Task: estimate the DD-RSH-CAM result for the Se(Be) defect in orthorhombic beryllium silicon nitride (12.5% Se doping).
Answer: computed widest gap near the Fermi level 3.779 eV and computed gap between filled and empty levels 3.779 eV

Task: estimate the PBE0 result for a neutral Cl interstitial in CsClF2 (space group C2/m) (32-atom cell) (remark: doubtful).
Answer: computed widest gap near the Fermi level 3.266 eV

Task: estimate the HSE result for the V(O) (q = 0) defect in calcite-type iron borate (40 atoms/cell).
Answer: computed widest gap near the Fermi level 0.837 eV, computed gap between filled and empty levels 0.371 eV, net spin moment of the cell 0.000 μB and largest spin moment on one atom 4.234 μB

Task: estimate the r2SCAN+rVV10 result for PbB2O3F2 (space group P31m, trigonal).
Answer: computed widest gap near the Fermi level 5.925 eV and computed gap between filled and empty levels 5.925 eV

Q: What does HSE give for the V(Br) (q = 0) defect (site 2 of 2) in ordered AgBr0.75I0.25 (space group I-42m, tetragonal) (32 atoms/cell)?
A: The computed widest gap near the Fermi level is 2.091 eV, the computed gap between filled and empty levels is 0.406 eV and the largest spin moment on one atom is 0.081 μB.
Experimentally, undoped AgBr0.75I0.25 (alloy, Fm-3m) has a band gap of 2.45 eV (4.2 K, analysis of the indirect optical absorption edge).

Q: What does WC give for Zn6S2Se3Te (space group P-4m2, tetragonal)?
A: The computed widest gap near the Fermi level is 1.178 eV and the computed gap between filled and empty levels is 1.178 eV.

Q: What does HSE give for the Hg(i) (q = 0) defect in ordered Cd0.75Hg0.25Se (space group Pmc21, orthorhombic) (32 atoms/cell)?
A: The computed widest gap near the Fermi level is 0.733 eV and the computed gap between filled and empty levels is 0.733 eV.

Q: What does HSE give for a neutral Tl-on-K antisite in K2TlCl3 (space group Immm) (30-atom cell)?
A: The computed widest gap near the Fermi level is 4.730 eV and the computed gap between filled and empty levels is 4.730 eV.

Q: What does HSEsol give for Ga2B4As3Sb3 (space group P3m1, trigonal)?
A: The computed widest gap near the Fermi level is 0.868 eV and the computed gap between filled and empty levels is 0.868 eV.

Task: estimate the HSE result for the Ga(Cd) defect (site 3 of 3) in MgCd3Zn4O8 (space group Pm, monoclinic) (1 out of 6).
Answer: computed widest gap near the Fermi level 1.569 eV and computed gap between filled and empty levels 0.000 eV

Q: What does HSE give for the In(Al) (q = 0) defect (next to 4 As) in In2Al3PAs4 (space group I-4m2, tetragonal) (30 atoms/cell)?
A: The computed widest gap near the Fermi level is 1.685 eV and the computed gap between filled and empty levels is 1.685 eV.

Q: What does DD-r2SCANH give for Y2SSeH2 (space group P-3m1, trigonal)?
A: The computed widest gap near the Fermi level is 3.202 eV and the computed gap between filled and empty levels is 3.202 eV.